Computed values

1. beta-Ga2O3 in C2/m, +3% biaxial strain in the (010) plane, other dimensions held: r2SCAN calculated bandgap energy 2.52 eV [experiment: unstrained Ga2O3 (β, C2/m): band gap = 4.85 eV (approximate)]
2. Lu4Se3O4 in Amm2, orthorhombic: PBEsol (remark: without LO-TO splitting) highest optical phonon frequency at Γ 532 cm^-1
3. Ba2GeTe4 in P21/m: HSE06 calculated bandgap energy 1.21 eV
4. SrNa6F8 in R-3, rhombohedral: PBEsol electron effective mass 0.56 m₀
5. MgCd2BeS4 in Pm, monoclinic: SevenNet-0 (machine-learned potential) frequency of the lowest Γ-point optical mode (negative values denote imaginary frequencies) 44.73 cm^-1
6. TaGe in I41md: TM heat of formation -0.11 eV/atom
7. Li2CaOTe in P4/mmm, tetragonal: LDA (VWN) orientationally averaged effective hole mass (harmonic average) 0.581 m₀
8. h-boron nitride in P6_3/mmc, hexagonal, +3.6% strain applied along the [1-100] axis: GW (G0W0 from HSE06) calculated direct gap E_g,dir 6.681 eV [experiment: BN (hexagonal (layered), P63/mmc): smallest direct gap = 6.42 eV (film, 300 K, photocurrent excitation spectroscopy)]
9. CuIrSnS4 in Imma: r2SCAN frequency of the lowest Γ-point optical mode (negative values denote imaginary frequencies) 79.53 cm^-1, average κ_L at room temperature 7.077 W/(m K), isotopically pure lattice thermal conductivity κ_pure at room temperature, averaged over x, y and z 7.171 W/(m K)
10. nickel disilicide in Fm-3m, cubic, uniaxially strained by +3% along [110], zero transverse strain: PBEsol (remark: without LO-TO splitting) highest optical phonon frequency at Γ 323 cm^-1
11. HfMoGe2 in R-3m: BEEF-vdW DOS within ~0.2 eV of E_F 0.655 states/eV per atom, mean Fermi velocity ⟨v_F⟩ 2.822 10⁵ m/s
12. RbO2Cl in Cmcm, orthorhombic, biaxially strained by -0.5% in the (001) plane: SevenNet-0 (machine-learned potential) (remark: doubtful: it relaxed to a cell whose proportions differ from the given one's by over 8%) average volume per atom 22.1 Å3/atom